{"formula": "Ge1 Ni1 O6 Tl2", "sg": "P2_1/c", "xc": "r2SCAN+U", "volume [Å³/atom]": 11.1}
{"formula": "As1 Cd2 In4 P7 Sn2", "sg": "Cm", "case": "temperature: 300", "xc": "HSE06", "component of the lattice thermal conductivity tensor along c at 300 K (DFT-HSE06, BTE) [W/m·K]": 24.34}
{"formula": "BaZnGeO4", "sg": "P63", "xc": "r2SCAN+rVV10", "formation enthalpy [eV per atom]": -2.30}
{"formula": "Pt1 Te5", "sg": "P-3m1", "xc": "r2SCAN+rVV10", "formation enthalpy [eV per atom]": -0.15}
{"formula": "Al2 As1 Ge1 K1", "sg": "P-3m1", "case": "temperature: 300", "xc": "Boltzmann equation in r2SCAN+rVV10", "orientation-averaged phonon thermal conductivity at 300 K from r²SCAN Boltzmann transport calculations [W/m·K]": 6.01, "smallest principal value of the lattice thermal conductivity tensor at 300 K from r²SCAN with van der Waals interactions [W/m·K]": 2.37, "κ_lat anisotropy (most conductive over least conductive direction) at T = 300 K in r2SCAN with a dispersion correction": 3.3, "mean phonon Γ/ω (r2SCAN+vdW, 300 K) [%]": 1.4, "wave-like tunneling fraction of the lattice thermal conductivity at 300 K from the Boltzmann transport equation with r2SCAN [%]": 2.55}
{"formula": "Co1 Na1 O4 Pt1", "sg": "P4_122", "xc": "HSE06", "ω_max(Γ) in HSE06 without LO-TO splitting [cm^-1]": 678, "integrated molar absorption coefficient of the strongest IR line at the HSE06 level [km/mol per formula unit]": 1336, "HSE06 total integrated infrared absorption intensity per unit volume [km/mol per Å³]": 44.39, "HSE06 intensity of the strongest IR band as a share of the total IR intensity [%]": 39, "wavenumber of the most intense infrared band calculated with HSE06 [cm^-1]": 537}
{"formula": "Sn1 Ta3", "sg": "Cmcm", "xc": "PBEsol", "net spin moment [μB per atom]": 0.00}
{"formula": "P1 S1 Sc2", "sg": "P4/mmm", "xc": "r2SCAN", "root mean square Fermi velocity [10⁵ m/s]": 7.10, "plasma frequency along the a axis [eV]": 4.89, "b-axis plasma frequency [eV]": 4.89, "ħω_p,c [eV]": 5.14}
{"formula": "Mn1 S4 Sb2", "sg": "R-3m", "xc": "r2SCAN+rVV10", "formation enthalpy [eV per atom]": -0.48}
{"formula": "Ba2 Cu3 O5", "sg": "Cmmm", "xc": "r2SCAN+U", "formation enthalpy [eV per atom]": -1.66}
{"formula": "β-SiC", "case": "carriers: holes", "xc": "PBEsol, with HSE06's band energies", "hole mobility along the highest-mobility axis (full matrix elements) [cm2/V·s]": 180, "hole mobility weighted by the density-of-states effective mass to the power 3/2 [cm2/V·s]": 860, "τm (holes) [fs]": 71, "abs(S) at nh = 10¹⁸ cm⁻³ (same model) [μV K⁻¹]": 590, "acoustic-phonon contribution to the hole resistivity, to the nearest 5% [%]": 70, "density of states effective mass m*d of holes from HSE06 bands [mₑ]": 2.82}
{"formula": "Zn3BeAl8O16", "sg": "P63mc", "xc": "an optimally tuned hybrid (PBE-based, with a spin-orbit correction)", "calculated difference between the minimum direct gap and the fundamental gap with the optimally tuned hybrid functional [eV]": 0.00}
{"formula": "Be1 Ga1 N1 S1", "sg": "P3m1", "xc": "r2SCAN", "shear modulus [GPa]": 89, "tensile modulus [GPa]": 220}
{"formula": "SrSiO3", "sg": "Pm-3m", "xc": "r2SCAN", "bulk modulus K [GPa]": 228, "experimental value": "bulk modulus 211 GPa (diamond-anvil cell P-V data)"}
{"formula": "Al1 B2 Ga1 O6", "sg": "P2_1/c", "xc": "r2SCAN", "formation enthalpy [eV per atom]": -2.60}
{"formula": "(100) O6 Pt2 Ti1 surface", "sg": "Pnn2", "xc": "r2SCAN", "remark": "may be polar", "surface energy σ [J/m²]": 1.53}
{"formula": "Ge2 N6 Sr5", "sg": "C2/m", "case": "gap: HSE06, wavelength: 193, period: 100, width: 30, height: 150", "xc": "r2SCAN with the gap of HSE06, with independent particles", "n (film, λ = 193 nm)": 2.23, "extinction coefficient κ of the film at a wavelength of 193 nm": 1.12}
{"formula": "Cd1 Cu1 O6 Pt2", "sg": "Cmmm", "case": "temperature: 300", "xc": "Boltzmann equation in PET-MAD, on a structure that the potential relaxed and DFT didn't", "direction-averaged lattice thermal conductivity at 300 K from the phonon BTE with a machine-learning interatomic potential [W/m·K]": 28.79, "largest principal value of the lattice thermal conductivity tensor at 300 K (machine learning interatomic potential, phonon BTE) [W/m·K]": 43.34, "LTC in the most thermally resistive direction at 300 K from the phonon Boltzmann equation with MLIP force constants [W/m·K]": 17.16, "anisotropy factor κ_lat(max)/κ_lat(min) at T = 300 K from the BTE with MLIP force constants": 2.53, "average isotopically pure lattice thermal conductivity at 300 K (BTE, machine-learning potential) [W/m·K]": 29.60, "mean relative phonon linewidth at 300 K (BTE, machine-learning potential) [%]": 0.69}
{"formula": "Ba1 Mg1 O6 Pt2", "sg": "P-31m", "xc": "HSE06", "calculated Eg [eV]": 4.04}
{"formula": "Mg1 Mn4 S5", "sg": "I4/mmm", "xc": "r2SCAN", "bulk modulus K [GPa]": 83}
{"formula": "B2 C1 Mg1", "sg": "Amm2", "case": "spin-orbit: if heavy", "xc": "r2SCAN", "electrical resistivity due to phonon scattering at 300 K in the direction of highest conductivity (r²SCAN plus any spin-orbit coupling correction) [micro-ohm cm]": 14.65, "resistivity anisotropy ρ_max/ρ_min (r2SCAN, with any spin-orbit correction)": 1.10, "ρph(77 K) from Ziman's formula (r2SCAN, with any SOC correction) [micro-ohm cm]": 0.42, "temperature coefficient of resistivity (TCR) due to electron-phonon scattering at 300 K [% per K]": 0.624, "electron Drude lifetime τD at T = 300 K from r2SCAN, with spin–orbit correction if any [fs]": 28.2, "bare plasma frequency from the r2SCAN functional, after any correction for spin-orbit effects [eV]": 3.35}
{"formula": "Cs3 Mo1 O4", "sg": "Pnma", "xc": "r2SCAN+U", "remark": "the magnetic order is undecided", "net spin moment [μB per atom]": 0.12}
{"formula": "KRh2As2", "sg": "I4/mmm", "xc": "r2SCAN", "volume [Å³/atom]": 21.4}
{"formula": "(201) Ho1 O4 Y1 surface", "sg": "Cm", "xc": "r2SCAN", "surface energy σ [J/m²]": 1.13}
{"formula": "N24 Ta16 Ti1 Zr3", "sg": "P312", "xc": "r2SCAN, with independent particles", "n (film, λ = 248 nm)": 2.78}
{"formula": "O5 Te2", "sg": "Pna2_1", "xc": "HSE06", "net spin moment [μB per atom]": 0.00}
{"formula": "Li2 Na5 Te2", "sg": "P4/nmm", "xc": "r2SCAN", "net spin moment [μB per atom]": 0.00}
{"formula": "Co1 H8 Ni3", "sg": "Pm-3m", "xc": "PBEsol", "bulk modulus K [GPa]": 190}
{"formula": "Li3 Pb1 Sb3 Te7", "sg": "R3", "case": "temperature: 600, bands: hse06, carriers: electrons, doping: 19", "xc": "AMSET without the carriers' screening of phonons (r2SCAN's bands fitted to HSE06's, with spin-orbit coupling)", "Fröhlich scattering rate for electrons in the pristine material at 600 K [per ps]": 103.7, "AMSET thermopower at n = 10¹⁹ cm⁻³ and T = 600 K [μV K⁻¹]": -354}
{"formula": "2H-TaSe2", "xc": "r2SCAN, intrinsic part, bands filled at 300 K", "unconventional spin Hall conductivity (r²SCAN, spin polarisation along the spin flow) [ħ/e S/cm]": 128, "spin Hall conductivity (r2SCAN) [ħ/e S/cm]": -96}
{"formula": "Ba4 K1 Nb4 O24 Rb3 Ti4", "sg": "Cm", "xc": "r2SCAN, for one domain at 0 K", "magnitude of d33 along [001] [pC/N]": 0.4}
{"formula": "monoclinic Ni3Se4", "xc": "r2SCAN", "density ρ [g/cm^3]": 6.87, "energy relative to the most stable decomposition products [meV/atom]": 40, "atomization energy per atom [eV per atom]": 3.77, "N(EF) [per eV per atom]": 0.42, "experimental value": "density 6.96 g/cm³ (wilkmanite, X-ray density)"}